Crystal; Space group; System; Theory; Remark; Result; experiment
cubic manganese nickel antimonide Mn3Ni12Sb; Im-3m, #229; (1 1 1) facet, slab: large; RPBE; -; "RPBE-calculated hydrogen adsorption energy ΔE_H* -0.645 eV; adsorption energy of CO calculated with the RPBE functional -1.86 eV; RPBE adsorption energy of H relative to that of CO 1.22 eV"; -
orthorhombic intermetallic Ho2Rh3Ga5; Ibam, #72; -; r²SCAN; -; "ρ 9.40 g/cm^3; decomposition energy (negative if stable) -23 meV per atom; DOS at the Fermi level 0.37 per eV per atom"; -
monoclinic manganese vanadium oxide Mn2V3O8; C2/m, #12; -; HSE06; -; net magnetization 0.00 Bohr magnetons per atom; -
monoclinic manganese gallium iodide MnGa2I8; C2/m, #12; -; r2SCAN+U+rVV10; -; net magnetization 0.00 Bohr magnetons per atom; -
cubic SbS7F48; Im-3m, #229; -; HSE06; -; calculated bandgap energy 0.00 eV; -
tetragonal nickel antimonide Ni5Sb; I4/mmm, #139; (0 0 1) facet, spin polarisation off; r2SCAN+rVV10; -; workfunction 4.97 eV; -
BaMgSn2; Pnma; -; r²SCAN; -; compression modulus 36 GPa; -
orthorhombic ordered Ga0.5Al0.5N; Pna21, #33; neutral Al vacancy; r²SCAN; -; vacancy-induced Δμ_tot 3 Bohr magnetons; -
La2Ag3; Cmcm; -; r²SCAN; the magnetic order is undecided; net magnetization 0.04 Bohr magnetons per atom; -
cubic ordered Mg0.75Hg0.25Te; P-43m, #215; -; a fit to the RPA's screening (on r2SCAN's bands); -; inverse screening length 1.09 Å⁻¹; -
orthorhombic silver aluminum titanium oxide AgAl16Ti7O40; Fmm2, #42; -; r²SCAN; -; "modulus of elasticity in shear 101 GPa; E 259 GPa"; -
hexagonal lithium palladium silicide LiPdSi; P63/mmc, #194; (10-13) facet; r²SCAN; -; surface energy σ 0.84 J m⁻²; -
orthorhombic intermetallic V12NiGa3; Pmmm, #47; -; r²SCAN; -; average volume per atom 13.3 Å^3/atom; -
hexagonal intermetallic Y3In; P63/mmc, #194; (10-10) facet; r²SCAN; -; surface energy σ 1.02 J m⁻²; -
trigonal intermetallic Pt2ZnIn2; P-3m1, #164; (01-12) facet; r²SCAN; -; surface energy σ 1.17 J m⁻²; -
CsZnBi; P-6m2; (0001) surface; RPBE; -; workfunction 1.31 eV; -
rhombohedral BZO; R-3, #148; -; r²SCAN; -; "modulus of elasticity in shear 42 GPa; E 113 GPa"; BaZrO3 (Pm-3m): shear modulus = 103 GPa, Young's modulus = 240.5 GPa (polycrystal, 96% dense, 298 K)
cubic silver aluminum chromium selenide AgAlCr4Se8; F-43m, #216; -; r²SCAN; -; average volume per atom 21.5 Å^3/atom; -
Sc4Sb3; I-43d; -; r2SCAN+rVV10; -; compression modulus 79 GPa; -
BaCu4S4; P-3m1; neutral Cu vacancy, Cu-rich; r²SCAN; -; E_form -0.62 eV; -
orthorhombic scandium nickel silicide Sc3Ni2Si3; Cmcm, #63; -; PBEsol; -; "ρ 4.56 g/cm^3; decomposition energy (negative if stable) -1 meV per atom; DOS at the Fermi level 0.39 per eV per atom"; -
monoclinic intermetallic Sc5Zr5Ga6; Cm, #8; -; r²SCAN; -; E_f -0.58 eV per atom; -
monoclinic Cu2ZnSnTeSe3; Cm, #8; -; HSE06+D3; -; net magnetization 0.00 Bohr magnetons per atom; -
Al24TiB7N32; P1; -; r²SCAN; -; "ρ 3.25 g/cm^3; decomposition energy (negative if stable) 225 meV per atom; cohesive energy 5.85 eV per atom"; -